* monoclinic Cr2Nb2CN (P21/m): MACE-MPA-0 (machine-learned potential) (remark: without LO-TO splitting) top optical phonon 613 cm-1
* (11-20) rhombohedral Zn3GeO4 surface (R3m), film thickness 5.1 Å: SevenNet-0 (machine-learned potential) surface energy 0.43 J/m2
* rhombohedral NiCo (R-3m), neutral point defect Ni_{Co}, in the cobalt-rich limit, using a cell of 32 atoms: DFT-PBEsol defect formation energy -0.07 eV
* Ru, (0001) surface slab, approximately 11 Å thick, with Mo on the outermost Ru sites: optB88-vdW work function 4.64 eV
* (001) orthorhombic MoW2Si6 surface (C222), film thickness 6.6 Å: DFT-PBE surface energy 2.06 J/m2
* Ta3VZr4C4N4 (P3m1), Mo substituting for Ta, 1 in 6: DFT-PBE density of states within about 0.4 eV of the Fermi level 0.599 states/eV per atom
* orthorhombic YTe3 (Cmcm), freestanding sheet, 1L nanosheet: vdW-DF-cx (remark: doubtful: it includes the strain energy of another functional's geometry) energy of formation -0.91 eV/atom
* Ga6SeS5, sheet: DFT-PBEsol (remark: doubtful) ionization energy 6.22 eV
* (11-20) hexagonal Ru3LaSiSb surface (P-6m2), film thickness 11.5 Å: PET-OMat-S (machine-learned potential) surface energy 1.37 J/m2
* cubic perovskite MgRbH3, neutral point defect Mg_{i}, 40-atom simulation cell: DFT-PBEsol calculated widest gap near the Fermi level 1.524 eV, calculated gap between filled and empty levels 0.516 eV
* (001) MnP-type NiSi surface, film thickness 5.6 Å: DFT-PBE work function 4.34 eV; vs experiment: NiSi (Pnma): work function = 4.82 eV
* hexagonal Nb3TiZr2 (P-6m2): DFT (r2SCAN) density 7.259 g/cm³, mean distance to the nearest neighbour 2.794 Å, lattice constant a 4.893 Å, lattice constant c 5.615 Å, mean distance from Ti to its 11 nearest neighbours 2.997 Å, mean distance from Nb to its 11 nearest neighbours 3.062 Å
* Na3BSeS2 (C2/c): DFT (LDA) mean electron mass 1.11 m_e
* (11-20) trigonal SnSi3C4 surface (P3m1), film thickness 6.4 Å: DFT-PBEsol mean distance to the nearest neighbour 1.847 Å, distance between the film's outermost nuclei 5.612 Å, shortest distance between two atoms 1.756 Å
* (11-20) trigonal GaInAsSb surface (P3m1), film thickness 6.5 Å: PET-OMat-S (machine-learned potential) surface energy 0.40 J/m2
* WMoN2 (Pmm2): DFT-PBEsol energy of formation -0.40 eV/atom
* monoclinic InSe, freestanding sheet, 3L: DFT (LDA) cleavage energy 0.37 J/m2
* cubic InCdNb6 (Pm-3): DFT-PBEsol density of states within about 0.4 eV of the Fermi level 1.337 states/eV per atom, highest zone-centre vibration of the computed cell 208.8 cm⁻¹
* monoclinic ZnHgCd3Te5 (Cm): HSE06@PBE calculated smallest direct gap 1.220 eV
* tetragonal Zn5S4Se (I-4), point defect Hg_{Zn} (next to 4 S), 1 in every 15 substituted: DFT-PBE substitution energy 1.44 eV
* trigonal In2SeS (P3m1), freestanding sheet, 1L nanosheet: PBE+D3(BJ) (remark: doubtful) ionization energy 6.09 eV
* GaInSb2, (11-20) surface slab, approximately 9 Å thick, with P on the outermost Sb sites: DFT (LDA) ionization energy 5.09 eV
* monoclinic TaTiGe2Si2 (C2): DFT-PBE volume 15.4 Å³/atom
* tetragonal Sn2KCl5 (I4/mcm), point defect In_{Sn}, x_In = 25%: DFT (r2SCAN) lattice constant a 8.033 Å, lattice constant c 13.98 Å, mean distance from the doped site to its 2 nearest neighbours 2.565 Å, change in volume per atom -0.434 %
* calcite-type GaBO3, zinc substituting for boron, substituted fraction x = 1/8: SevenNet-l3i5 (machine-learned potential) substitution energy 5.63 eV
* (001) orthorhombic FeCo surface (Imma), film thickness 4.0 Å: DFT-PBEsol surface energy 2.55 J/m2
* Sn2SSe, freestanding sheet: DFT-PBEsol lattice constant a 4.127 Å, lattice constant b 4.210 Å, mean distance to the nearest neighbour 2.615 Å, height between the outermost atoms 2.787 Å, mean distance from Sn to its 3 nearest neighbours 2.753 Å
* (100) rutile VO2 surface (P42/mnm), film thickness 11.5 Å: rev-vdW-DF2 work function 6.08 eV; vs experiment: VO2 (P21/c): work function = 4.81 eV
* TaNbTe8 (P422), (100) surface, 19.4 Å film: CHGNet 0.3.0 (machine-learned potential) surface energy 0.00 J/m2
* ZrPt2Se3Te3 (Cm): PET-OMat-S (machine-learned potential) (remark: doubtful: it includes the strain energy of another functional's geometry) energy of formation -0.60 eV/atom
* cubic Au2S (Pn-3m), point defect Cd_{Au}, 1 in every 16 substituted: DFT-PBEsol (remark: doubtful: the cells may differ in a second way, such as a distortion that only some of them made, so their differences needn't come from the stated change) calculated widest gap near the Fermi level 0.746 eV
* TiOBr (Pmmn): PBE+D3(BJ) volume 17.7 Å³/atom; vs experiment: volume = 18.77 Å³/atom (diffraction)